Calculated properties

| compound | space group | case | method | remark | result | experiment |
|---|---|---|---|---|---|---|
| ReNb<sub>3</sub>S<sub>8</sub> | R3m, #160 | - | r2SCAN+D3(BJ) | - | orientationally averaged effective hole mass (harmonic average) 1.139 m₀ | - |
| Ti<sub>3</sub>N<sub>4</sub> | R-3m, #166 | - | PET-OMAD-S (machine-learned potential) | - | bulk modulus 227 GPa | Ti3N4 (I-43d): bulk modulus = 290 GPa (X-ray P-V equation of state in a diamond anvil cell) |
| Cu<sub>3</sub>Fe | P4/mmm, #123 | - | vdW-DF-cx | - | magnetic moment per atom 0.0 μB per atom | - |
| SnCoSi | F-43m, #216 | with the lattice vectors of CoAlSi | r2SCAN+rVV10 | - | calculated band gap 0.0 eV | - |
| ScVO4 | Cmcm | - | GAM | doubtful: it includes the strain energy of another functional's geometry | ΔE<sub>f</sub> -2.5 eV per atom | - |
| GaLiSeS | I2<sub>1</sub>2<sub>1</sub>2<sub>1</sub>, #24 | - | r2SCAN | doubtful: two programs disagree under PBEsol | distance from sulfur to the closest atom in its first coordination shell 2.296 angstrom | - |
| PbSi3Ge8 | P1 | - | PET-OMat-S (machine-learned potential) | - | shear sound speed (polycrystalline) 2.822 km s⁻¹; Debye temperature from elastic wave velocities 321.5 K | - |
| tetragonal BaO<sub>2</sub> | I4/mmm, #139 | - | LDA | - | frequency of the lowest Γ-point optical mode (negative values denote imaginary frequencies) 183.4 cm⁻¹; average high-frequency dielectric constant 3.711; n<sub>∞</sub> (orientational average) 1.926; n<sub>e</sub> − n<sub>o</sub> 0.081 | refractive index = 1.85 (at 589 nm, greatest principal value) |